Computed values

formula & space group & system & measured & theory & remark & result \\
\hline
orthorhombic zinc silicon nitride & Pna21, #33 & -3% uniaxial strain parallel to [010] & - & DFT (PBEsol) & - & volume 10 Å^3/atom \\
MnCoNi & P3m1, #156 & - & - & DFT (PBE) & - & theoretical density 8.476 g/cm3; ⟨d_NN⟩ 2.410 Å; lattice parameter along the a axis 3.994 Å; unit-cell edge length c 2.447 Å; ⟨d⟩ from the Mn site to its 8 NNs 2.426 Å \\
cinnabar-phase cadmium telluride & - & -1.5% (10-10) biaxial strain & unstrained CdTe (F-43m): volume = 34.01 Å³/atom (diffraction) & bond-order (force field) & - & volume 30 Å^3/atom \\
SnSi3 & R3m & - & - & r2SCAN meta-GGA & without LO-TO splitting & highest optical phonon frequency at Γ 474 1/cm \\
PbSrZrSnO6 & P4/mmm & - & - & DFT (PBE) & - & conduction-band effective mass 0.37 m0 \\
Ga2AlN3 & C2/m, #12 & - & - & r2SCAN meta-GGA & - & volume 9 Å^3/atom \\
AgAlO2 (silver aluminate) & R3m, #160 & at 1.5 GPa & - & DFT (PBE) & - & conduction-band effective mass 0.32 m0 \\
CSi3 & R3m, #160 & - & - & DFT-LDA & without LO-TO splitting & highest optical phonon frequency at Γ 726 1/cm \\
ordered Ga0.5Al0.5N & P4/mmm, #123 & - & - & SCAN & - & theoretical bandgap energy 1.6 eV \\
SnGeSi & P3m1 & +1.2% uniaxial strain along [0001] & - & revPBE & - & density of states N(E) averaged over approximately E_F ± 0.2 eV 0.030 states/eV per atom \\
TaNb6P7 & R-3m, #166 & - & - & vdW-DF-C09 & - & density of states N(E) averaged over approximately E_F ± 0.4 eV 0.707 states/eV per atom \\
β-cristobalite silica & I-42d, #122 & at 2.5 GPa & SiO2 (P42/mnm) at ambient pressure: optical gap = 8.75 eV (single crystal, 290 K, optical absorption threshold) & DFT (PBE) & - & theoretical direct band gap 6.028 eV \\